Computed values

CsCl-type FeCo by DFT-PBE → volume 11.5 Å³ per atom [experiment: volume = 11.66 Å³/atom (diffraction)]